First-principles data

Task: estimate the DFT (PBEsol) result for In2Mn2O7 (Fd-3m) (spins ferromagnetic).
Answer: unit-cell parameter a 9.713 angstrom, ρ<sub>calc</sub> 6.546 g/cm³ and avg. NN distance r<sub>NN</sub> 1.943 angstrom
When In2Mn2O7 (Fd-3m) is measured, a = 9.717 Å.

Task: estimate the PBE+D3(BJ) result for FeSbS<sub>4</sub> (Cm).
Answer: unit-cell parameter a 6.116 angstrom, cell length b 3.473 angstrom, lattice parameter c 10.74 angstrom, ρ<sub>calc</sub> 4.452 g/cm³, avg. NN distance r<sub>NN</sub> 2.451 angstrom and β angle of the conventional unit cell 90.34 °

Q: What does DFT (PBEsol) give for tetragonal Hf2SrBaO6 (P4/mmm) ((001)-plane biaxial strain: +3%)?
A: The unit-cell parameter a is 4.249 angstrom, the lattice parameter c is 8.148 angstrom, the ρ<sub>calc</sub> is 7.653 g/cm³, the avg. NN distance r<sub>NN</sub> is 2.249 angstrom, the shortest O–neighbor distance in the first coordination shell is 2.014 angstrom and the maximum first-shell bond length around oxygen is 2.125 angstrom.

Task: estimate the DFT (r2SCAN) result for Nb<sub>2</sub>Ti<sub>3</sub>W<sub>3</sub>N<sub>8</sub> (P3m1) (+3% biaxial strain in the (0001) plane).
Answer: unit-cell parameter a 2.979 angstrom, lattice parameter c 22.25 angstrom, ρ<sub>calc</sub> 9.642 g/cm³, avg. NN distance r<sub>NN</sub> 2.188 angstrom, shortest W–neighbor distance in the first coordination shell 2.160 angstrom and maximum first-shell bond length around tungsten 2.213 angstrom